DFT results

When LaCuSi (space group P4/nmm) is calculated with r2SCAN, the average volume per atom is 21.0 Å^3/atom. Experiment gives LaCuSi (P63/mmc) a volume of 21.41 Å³/atom (diffraction).
When tetragonal Ga2HgPtBa (space group No. 119) is calculated with PBEsol, the average volume per atom is 22.6 Å^3/atom.
We ran PBEsol on tetragonal AgCsC2 (space group No. 131) and found that its average volume per atom is 29.5 Å^3/atom.
When triclinic ordered Ta0.25Nb0.75P2 (space group No. 1) (+3.6% biaxial strain in the (001) plane) is calculated with PBEsol, the average volume per atom is 16.3 Å^3/atom.